Computed values

Ti3Cu3O (Fd-3m), Fe substituting for Cu (6-fold site), 1 in 12 | r2SCAN+rVV10 | substitution energy E_sub 0.07 eV
Ca₄La₂As₃O₂(1 0 1) (I4/mmm), 4.4 Å thick film | HSE06 | DOS near EF (about ±0.2 eV) 0.504 states/eV per atom
cubic cesium cadmium chloride | r2SCAN | length of lattice vector a 5.260 angstrom; vs lab value: a = 5.2 Å (diffraction)
ScZn₂ (P6₃/mmc) | vdW-DF2 | DOS near EF (about ±0.4 eV) 0.943 states/eV per atom